Simulation summary

Formula; Space group; Theory; Average volume per atom [Å³/atom]; experiment
(NH4)3MgZn4In2F15; C2; r2SCAN; 9.3; -
Ti2Sn2WMoO14; P-1; r2SCAN+rVV10; 11.4; -
Ni8Ir2Zn8PbTe2; I4/mmm; r2SCAN; 14.7; -
NaLi15O8; R3m; r2SCAN; 8.4; -
Mg4Cd10SiTe16; I-42m; r2SCAN+rVV10; 34.0; -
TiVC2; R-3m; r2SCAN+rVV10; 9.4; -
Ba3V2O8; R-3m; r2SCAN; 15.9; volume = 15.70 Å³/atom (diffraction)
zinc-blende GaAs; F-43m; r2SCAN; 22.8; volume = 22.59 Å³/atom (diffraction)
KYMgCdSeS3; R3m; r2SCAN+rVV10; 25.5; -
PbCe2ThGe4O16; C222; r2SCAN; 13.5; -
MgZn4O5; I-4m2; HSE06; 11.9; -
Cs5Cd4As2Te2I3; Pmmm; r2SCAN+rVV10; 37.8; -
Hf2Os3Al2; I4/mmm; r2SCAN; 15.7; -
M-NdTaO4; -; r2SCAN; 13.3; volume = 13.06 Å³/atom (diffraction)
Sc3Hf9AsTe23; P31m; r2SCAN; 31.4; -
Li3MgNbO5; P-1; r2SCAN; 9.2; -